{"formula": "VK3Te4", "sg": "I-43m", "xc": "vdW-DF3-opt2", "m_e* [m_e]": 0.65}
{"formula": "SbGa3Se6", "sg": "P2_1/m", "xc": "PET-OMat-S+D3(BJ) (machine-learned potential)", "remark": "without LO-TO splitting", "ω_max(Γ) [1/cm]": 269}
{"formula": "WV2HfO10", "sg": "P4", "case": "at 7.5 GPa", "xc": "PET-MAD-S 1.6 (machine-learned potential)", "atomic volume [Å^3/atom]": 11.9}
{"formula": "MnKSb", "sg": "P4/nmm", "xc": "PBEsol+DMFT", "largest persistent d-electron local moment in the paramagnet [μB]": 4.666, "largest instantaneous d-shell magnetic moment [μB]": 4.703}
{"formula": "ordered W0.5Mo0.5O3", "sg": "R3m", "case": "-1% biaxial strain in the (0001) plane", "xc": "PET-MAD-S 1.6 (machine-learned potential)", "atomic volume [Å^3/atom]": 14.0}
{"formula": "HfAc2N2S2", "sg": "I4/mmm", "case": "+3% uniaxial strain along [001], other dimensions held", "xc": "SevenNet-l3i5+D3(BJ) (machine-learned potential)", "longitudinal stress in uniaxial tension (+) or compression (−) [GPa]": 6.559}
{"formula": "C6H6S6", "sg": "P2_1/c", "xc": "HSE06+D3(BJ)", "calculated min. direct gap [eV]": 3.358, "direction-averaged hole mass m_h (harmonic mean) [m_e]": 3.561}
{"formula": "Pr2O3 (dipraseodymium trioxide)", "sg": "P-3m1", "case": "-2.4% biaxial strain in the (11-20) plane", "xc": "PBEsol", "atomic volume [Å^3/atom]": 14.1, "experimental value": "unstrained Pr2O3 (P321): volume = 15.40 Å³/atom (diffraction)"}
{"formula": "Sr2LaO3F", "sg": "P4/nmm", "xc": "HSE06", "atomic volume [Å^3/atom]": 19.4}
{"formula": "H2Ca2O3", "sg": "P-3m1", "case": "+0.8% uniaxial strain along [11-20]", "xc": "LDA", "remark": "doubtful", "direction-averaged hole mass m_h (harmonic mean) [m_e]": 1.331}
{"formula": "In2Ga3As2Bi3", "sg": "Imm2", "case": "+0.75% biaxial strain in the (001) plane", "xc": "r2SCAN", "lattice parameter a [Å]": 4.437, "cell length b [Å]": 4.448, "c-axis lattice parameter [Å]": 31.15, "density ρ [g/cm3]": 6.568, "⟨d_NN⟩ [Å]": 2.674, "minimum first-shell distance around In [Å]": 2.677}
{"formula": "GeH2ClI", "sg": "Pna21", "xc": "LDA", "calculated min. direct gap [eV]": 3.357}
{"formula": "NiCo3", "sg": "P-6m2", "case": "+0.5% biaxial strain in the (0001) plane", "xc": "PET-OMat-S (machine-learned potential)", "atomic volume [Å^3/atom]": 10.9}
{"formula": "Sr2ZrTiO6", "sg": "Fm-3m", "xc": "HSE06", "atomic volume [Å^3/atom]": 12.9}
{"formula": "InTlP2S6", "sg": "P2_1", "xc": "PBEsol", "atomic volume [Å^3/atom]": 25.1}
{"formula": "CuGdOSe", "sg": "P4/nmm", "xc": "TASK", "net magnetization [μB/atom]": 1.75}